Simulation summary

The neutral V$_\text{Hf}$ defect in HfY$_{2}$N$_{3}$ (I4/mmm, #139) (30-atom cell) was studied in r2SCAN meta-GGA, where its N(E) within ~0.4 eV of E$_{F}$ equals 0.103 states/eV per atom.
The Pd$_\text{Hf}$ defect in B1 hafnium(IV) carbide (25% Pd) was studied in optB88-vdW, where its N(E) within ~0.4 eV of E$_{F}$ equals 0.496 states/eV per atom.
The As$_\text{Se}$ defect (next to 3 Cr and 1 Ni) in NiCr$_{4}$InSe$_{8}$ (I$\bar{4}$m2, #119) (1 in 16) was studied in r2SCAN meta-GGA (remark: doubtful: the cell isn't fully relaxed), where its N(E) within ~0.4 eV of E$_{F}$ equals 0.233 states/eV per atom, its spin polarization near the Fermi level equals -27.56 %, its total magnetic moment per cell equals 26.96 μB and its largest single-site spin moment (m$_{max}$) equals 3.099 μB.
SnGaBaSb$_{3}$ (P2$_{1}$/m, #11) was studied in DFT (PBEsol), where its N(E) within ~0.4 eV of E$_{F}$ equals 0.253 states/eV per atom, its G$_{Hill}$ equals 15.07 GPa, its Hill Young's modulus E$_{H}$ equals 38.39 GPa, its Poisson's ratio (Voigt–Reuss–Hill average) equals 0.273, its longitudinal acoustic velocity (polycrystalline average) equals 2.828 km s⁻¹ and its aggregate shear-wave velocity V$_{S}$ equals 1.580 km s⁻¹.
Within DFT-LDA, the neutral Mn$_\text{Te}$ defect in NiMnSTe (R3m, #160) (28-atom cell) is found to have a N(E) within ~0.4 eV of E$_{F}$ of 0.631 states/eV per atom, a spin polarization near the Fermi level of 30.85 %, a total magnetic moment per cell of 29.34 μB and a largest single-site spin moment (m$_{max}$) of 3.980 μB.
Within r2SCAN+rVV10, L10 FeNi is found to have a N(E) within ~0.4 eV of E$_{F}$ of 0.617 states/eV per atom, a spin polarization near the Fermi level of -56.55 % and a largest single-site spin moment (m$_{max}$) of 2.939 μB. In the lab, Fe0.5Ni0.5 (alloy, Fm-3m) shows an ordered moment of 2.54 μB (single crystal, for Fe, 300 K, disordered, neutron scattering).
A neutral Sn vacancy in Sc5Ga2Sn (Fmmm) (32-atom cell) was studied in DFT-LDA, where its N(E) within ~0.4 eV of E$_{F}$ equals 1.227 states/eV per atom.
The Be$_\text{Sn}$ defect in Sn$_{2}$Ir (Fm$\bar{3}$m, #225) (6.25% Be) was studied in DFT-LDA, where its N(E) within ~0.4 eV of E$_{F}$ equals 0.489 states/eV per atom.
Within HSE06 hybrid DFT, the Cl$_\text{Br}$ defect (site 2 of 2) in TaRb$_{2}$F$_{2}$Br$_{4}$ (C2/m, #12) (1 in 16) is found to have a N(E) within ~0.4 eV of E$_{F}$ of 0.289 states/eV per atom.
The Al$_\text{Si}$ defect (next to 10 Ni) in Ni$_{7}$CoSi$_{2}$Ge$_{2}$ (Pm, #6) (1 in 4) was studied in DFT (PBEsol), where its N(E) within ~0.4 eV of E$_{F}$ equals 0.494 states/eV per atom.
Within SOGGA, a neutral N interstitial in HfTi7N8 (Cmmm) (32-atom cell) is found to have a N(E) within ~0.4 eV of E$_{F}$ of 0.381 states/eV per atom.
Within DFT (PBEsol), BiLa$_{6}$Se$_{5}$ (C2/m, #12) is found to have a N(E) within ~0.4 eV of E$_{F}$ of 0.577 states/eV per atom.
Within GFN1-xTB (tight binding), the Sn$_\text{Ge}$ defect (site 1 of 2) in Si$_{3}$CGe$_{2}$ (P3m1, #156) (1 in 8) is found to have a N(E) within ~0.4 eV of E$_{F}$ of 0.155 states/eV per atom.
The Cd$_\text{Hg}$ defect in SnHgCu$_{2}$STe$_{3}$ (Cm, #8) (1 in 4) was studied in SG4, where its N(E) within ~0.4 eV of E$_{F}$ equals 0.159 states/eV per atom.
La4Te2SeS (P2/m) was studied in HISS (remark: doubtful: the average over energy may be far from the value at the Fermi level itself, and can even change the other way), where its N(E) within ~0.4 eV of E$_{F}$ equals 0.349 states/eV per atom.
Cu$_{2}$Ni (P$\bar{3}$m1, #164) was studied in DFT (PBEsol), where its N(E) within ~0.4 eV of E$_{F}$ equals 0.690 states/eV per atom.
Within DFT (PBEsol), Al$_{2}$Sc$_{6}$N (Fm$\bar{3}$m, #225) is found to have a N(E) within ~0.4 eV of E$_{F}$ of 0.832 states/eV per atom, a G$_{Hill}$ of 58.36 GPa, a Hill Young's modulus E$_{H}$ of 141.8 GPa, a single-crystal elastic constant C11 of 141.0 GPa, a single-crystal elastic constant C12 of 53.98 GPa and a single-crystal elastic constant C44 of 71.07 GPa.
Within r2SCAN meta-GGA, a neutral Ge-on-B antisite in Cr5B2Ge (I4/mcm) (32-atom cell) is found to have a N(E) within ~0.4 eV of E$_{F}$ of 0.913 states/eV per atom.
The neutral V$_\text{Cu}$ defect in CuIr$_{3}$ (P4/mmm, #123) (32-atom cell) was studied in r2SCAN meta-GGA, where its N(E) within ~0.4 eV of E$_{F}$ equals 0.806 states/eV per atom.
full-Heusler AlFeCo$_{2}$ was studied in AM05, where its N(E) within ~0.4 eV of E$_{F}$ equals 0.503 states/eV per atom, its spin polarization near the Fermi level equals -15.02 % and its largest single-site spin moment (m$_{max}$) equals 2.687 μB. Measurements on CoFe0.5Al0.5 (Pm-3m) find an ordered moment of 2.68 μB (film, 10 nm, for Fe, 300 K, XMCD sum rules).
The Sn$_\text{Nb}$ defect in A15 triniobium germanide (1 in 24) was studied in optB88-vdW, where its N(E) within ~0.4 eV of E$_{F}$ equals 0.867 states/eV per atom.
Within OFR2, a neutral Si-on-Co antisite in CoPdSi4 (R-3m) (24-atom cell) is found to have a N(E) within ~0.4 eV of E$_{F}$ of 0.289 states/eV per atom.
Within HSE06 hybrid DFT, the neutral Ga$_\text{i}$ defect in Ga$_{2}$Zn$_{6}$Mg (Immm, #71) (27-atom cell) is found to have a N(E) within ~0.4 eV of E$_{F}$ of 0.253 states/eV per atom.
The neutral V$_\text{Mo}$ defect in Al$_{4}$Ir$_{5}$Mo (P4/mmm, #123) (40-atom cell) was studied in DFT (PBEsol), where its N(E) within ~0.4 eV of E$_{F}$ equals 0.337 states/eV per atom.
Mg7Sc (Fm-3m) was studied in LAK, where its N(E) within ~0.4 eV of E$_{F}$ equals 0.655 states/eV per atom.
PtTiTe$_{4}$ (P$\bar{3}$m1, #164) was studied in optB88-vdW, where its N(E) within ~0.4 eV of E$_{F}$ equals 0.545 states/eV per atom.
Within DFT (PBEsol), NiPt$_{2}$Fe$_{5}$ (Pbam, #55) is found to have a N(E) within ~0.4 eV of E$_{F}$ of 1.034 states/eV per atom, a spin polarization near the Fermi level of -21.33 % and a largest single-site spin moment (m$_{max}$) of 2.732 μB.
L10 PtNi (P4/mmm, #123) was studied in mBEEF (remark: doubtful: the cells may be in different spin or electronic states, so their differences needn't come from the stated change), where its N(E) within ~0.4 eV of E$_{F}$ equals 0.934 states/eV per atom, its spin polarization near the Fermi level equals -53.19 % and its largest single-site spin moment (m$_{max}$) equals 1.009 μB. Experimentally, Ni0.5Pt0.5 (alloy, Fm-3m) has an ordered moment of 0.28 μB (for Ni, magnetic diffuse neutron scattering).
Within r2SCAN meta-GGA, the neutral V$_\text{Sc}$ defect in Ga$_{2}$Sc$_{2}$La (I4/mmm, #139) (25-atom cell) is found to have a N(E) within ~0.4 eV of E$_{F}$ of 0.933 states/eV per atom.
The neutral V$_\text{Ti}$ defect (8-fold site) in Co$_{5}$Ti$_{3}$B$_{2}$ (P4/mbm, #127) (40-atom cell) was studied in r2SCAN meta-GGA, where its N(E) within ~0.4 eV of E$_{F}$ equals 0.513 states/eV per atom.
InZr$_{2}$S$_{4}$ (P2/m, #10) was studied in r2SCAN meta-GGA, where its N(E) within ~0.4 eV of E$_{F}$ equals 0.344 states/eV per atom.
Within r2SCAN meta-GGA, Mo substituting for Cr (3-fold site) in Cr23C6 (Fm-3m) (1 in 23) is found to have a N(E) within ~0.4 eV of E$_{F}$ of 0.773 states/eV per atom.